DFT results

Formula & Symmetry & Theory & Formation energy [eV per atom] & observed \\
\hline
AuCl3 (auric chloride) & P21/c & revPBE+D3 & -0.31 & formation enthalpy -28.1 kcal/mol, or -0.305 eV/atom (298 K) \\
marcasite-type ruthenium diantimonide & - & PBE+D3 & -0.27 & formation enthalpy -50.39 kJ/mol (powder, high-temperature direct synthesis calorimetry) \\
chalcopyrite copper aluminium ditelluride & - & r2SCAN, corrected for spin-orbit coupling & -0.41 & - \\
natalyite (NaVSi2O6) & - & PBE+D3 & -2.56 & - \\
C15 ZrCr2 & Fd-3m & PBE0 & 0.16 & - \\
chalcopyrite silver aluminum ditelluride & - & PBE & -0.36 & - \\
MoF5 & C2/m & rev-vdW-DF2 & -2.54 & formation enthalpy -1385 kJ/mol, or -2.392 eV/atom \\
AuCu3-type TmIn3 & - & revPBE & -0.34 & - \\
rocksalt lithium bromide & - & rev-vdW-DF2 & -1.61 & formation enthalpy -83.9 kcal/mol (NaCl type, 298 K) \\
hexagonal niobium disilicide & - & RPBE & -0.53 & formation enthalpy -0.464 eV/atom (298 K) \\
MgB4 & Pnma & PBE & -0.14 & formation enthalpy -25.1 kcal/mol (298 K, high-temperature equilibrium) \\
cubic stannous telluride & - & HSE06, corrected for spin-orbit coupling & -0.26 & formation enthalpy -60.7 kJ/mol, or -0.315 eV/atom (298 K) \\
Pb2VO2(SeO3)2Cl & P21 & r2SCAN+rVV10, corrected for spin-orbit coupling & -1.47 & - \\
Mo2BC (molybdenum boron carbide) & Cmcm & vdW-DF2 & -0.09 & - \\
BaMn2Sb2 & I4/mmm & revPBE & -0.46 & - \\
Sr2SnS3F2 & Pnma & r2SCANh & -2.45 & - \\